Calculated properties

crystal  symmetry  system  theory  net moment [μB/atom]  lab value
Co3PtNi8  C2/m, no. 12  -  GGA-PBE  0.88  -
Co2NiAg  Pmm2, no. 25  -  GGA-PBEsol  0.98  -
ZrCrN2  P4/mmm, no. 123  (001) plane strained biaxially by +0.75%  GGA-PBEsol  0.71  -
CoCl2  -  sheet, +4% uniaxial strain along a shortest lattice vector, other dimensions held  WC  1.00  -
MnGe2  I4/mcm, no. 140  -  revPBE  0.53  -
HfWTi2O8  Cmm2, no. 35  -  GGA-PBE  0.14  -
CsRbMnH6  F-43m, no. 216  at the lattice parameters of CsKMnH6  SCAN  0.33  -
Y2FeAlO6  Fm-3m, no. 225  external pressure of 20 GPa  r2SCAN+rVV10  0.10  -
SnVH3  Cmcm, no. 63  -  GGA-PBEsol  0.31  -
MgZn2-type ScFe2  -  at the lattice parameters of TaFe2  GGA-PBE  0.75  ScFe2 (P63/mmc): net moment = 0.773 μB/atom (at 4 K, from magnetisation isotherms, on a powder)
ordered Mn2In0.5Al0.5B2  Cmmm, no. 65  -  LAK  1.10  -
CFTSe  Fmm2, no. 42  (100) plane strained biaxially by -2.4%  GGA-PBE  0.00  -
LaCeCu2Sn2  P-6m2, no. 187  -  GGA-PBEsol  0.12  -
Mn3Fe5  Cmm2, no. 35  [100], [001] shear strain component = +4.5%  GGA-PBEsol  1.63  -
EuCo9Ge4  I4/mcm, no. 140  -  PBE+U  0.01  -
NiPt  R-3m, no. 166  -  GGA-PBEsol  0.52  Ni0.5Pt0.5 (alloy, Fm-3m): saturation moment per atom = 0.22 μB (average moment per atom)
MnAsP4  Pna21  -  GGA-PBE  0.00  -
manganese antimonide  Cmcm, no. 63  -  PW91  0.00  MnSb (P63/mmc): saturation moment per atom = 1.75 μB
ZrVS4  P-3m1  +1% biaxial strain in the (0001) plane  PBE+D3(BJ)  0.17  -
RhNiCu  P3m1, no. 156  -  GGA-PBE  0.38  -
BaCoSO  Cmcm, no. 63  -  GGA-PBEsol  0.71  -
KSrCrO3  Cmce, no. 64  -  r²SCAN  0.00  -
WVS4  P-6m2, no. 187  -  HSEsol  0.16  -
MnCoAsBr  P3m1, no. 156  external pressure of 4 GPa  GGA-PBEsol  0.62  -